First-principles data

Be1 Cu8 Lu7 Pt16 in P4/mmm
functional: r2SCAN
E_compound − E_competing phases: 43 meV/atom
N(EF): 0.12 per eV per atom

Ce1 Ge3 Ni1 (100) in I4mm
functional: LDA
surface energy σ: 1.10 J m-2

Br3 Cs1 Sr1 in Pnma
functional: an estimate of Ce³⁺'s light (PBEsol ΔSCF and a learned potential's force constants)
estimated Stokes shift of the Ce³⁺ emission: 0.16 eV
estimated PL linewidth of each Ce(III) doublet component at T = 300 K: 154 meV

CsKAl6O4N4 in C222
functional: r²SCAN+rVV10
ΔEf: -2.11 eV atom⁻¹

AgSb16F47 in P1, no spin
functional: optB86b-vdW
ρ_calc: 4.67 g/cm3

Dy1 O4 Pa1 (310) in I4₁/a
functional: r2SCAN
surface energy σ: 1.43 J m-2

Re3B in P63/mcm
functional: r2SCAN
ΔEf: 0.08 eV atom⁻¹

Sr15SnW8O40 in P1
functional: r²SCANh
calculated energy band gap: 3.36 eV

Al24 Os1 Re23 Si24 in Amm2, temperature: 1200
functional: PET-MAD, by classical dynamics
mean linear thermal expansion coefficient from 300 to 1200 K by molecular dynamics with a universal interatomic potential: 8.7 ppm/°C

Hf2 O5 Rb2 in C2/m
functional: r2SCAN
EST (hole): 0.74 eV
position of the hole polaron level relative to the valence band edge: 1.88 eV

6H-SiC (21-30) in P6₃mc
functional: r2SCAN
surface energy σ: 3.30 J m-2
measured: SiC (hexagonal, P63mc): mean surface energy = 3 J/m²

Ca2 N9 Sr1 Zr6 in C2/m
functional: r2SCAN
γ (most stable face and termination): 1.00 J m-2
WF of the most easily formed facet in its most stable termination: 1.59 eV

Ag2 Hg7 Nb2 Pb5 S4 in P3m1
functional: PBEsol
ΔEf: -0.32 eV atom⁻¹

massicot (PbO)
functional: HSE06
calculated minimum direct band gap: 3.44 eV
calculated band gap with SOC: 2.94 eV
measured: band gap = 2.8 eV (massicot); PbO (P4/nmm): smallest direct gap = 2.84 eV (300 K, optical absorption)

Fe2 O5 Sr2 in Ima2
functional: r²SCAN+U
volume: 13.6 Å3/atom
measured: volume = 13.57 Å³/atom (diffraction)

Au1 Bi12 In19 O48 in P1
functional: r²SCANh
net spin moment: 0.00 μ_B/atom

Cu3 Pt4 Sb1 in R-3m
functional: r2SCAN
volume: 14.8 Å3/atom

Al1 Ge1 Rh2 (102) in P4/mmm
functional: r2SCAN
surface energy σ: 1.00 J m-2

In3 Se3 Te1 in R-3
functional: r²SCAN+rVV10
calculated energy band gap: 0.00 eV

Ni2 O4 Sn1 in Fd-3m
functional: r²SCAN+U, with faces that a learned potential relaxed and DFT didn't
nanoparticle formation energy ΔEf at a size of 5 nm, using slab models relaxed only with a machine-learned interatomic potential: -1.335 eV atom⁻¹

CdP2O6N2H6 in P3
functional: HSE06
calculated energy band gap: 6.21 eV

Se2 Si1 Ti2 (0001) in P-3m1
functional: r2SCAN
work function φ: 5.40 eV

Ca4Pb4FeAl3V4O24 in P-43m
functional: HSE06
net spin moment: 0.00 μ_B/atom

Bi1 La2 S1 (10-14) in R-3m
functional: r²SCAN+rVV10
surface energy σ: 0.67 J m-2

La2 Ni1 O6 Sn1 in P2₁/c
functional: r²SCAN+U
max. atomic moment: 1.71 μB
spontaneous magnetization: 0.00 T
FM stabilisation energy against the most favourable competing order: -5 meV per magnetic atom

K2 P3 in Fmmm
functional: the study of doping limits (r²SCAN+rVV10, against HSE06's band edges)
EF − EV at the p-type doping limit: -0.61 eV
n-type Fermi-level pinning position below the conduction band edge: -0.52 eV

Hf2 S3 in Fddd
functional: r2SCAN
calculated energy band gap: 0.00 eV

RaRhAl4 in Cmcm, (001) surface
functional: r2SCAN
work function φ: 3.12 eV

fluorite CaF₂
functional: HSE06
calculated energy band gap: 9.46 eV
measured: band gap = 12.1 eV

TiSiO4 in Cmcm
functional: r2SCAN
net spin moment: 0.00 μ_B/atom

Mg3VO4 in P2/c
functional: r²SCAN+U
volume: 9.5 Å3/atom

Gd1 Li1 N4 Si2 in Pca2₁
functional: r2SCAN
shear modulus G: 96 GPa
Young's modulus: 240 GPa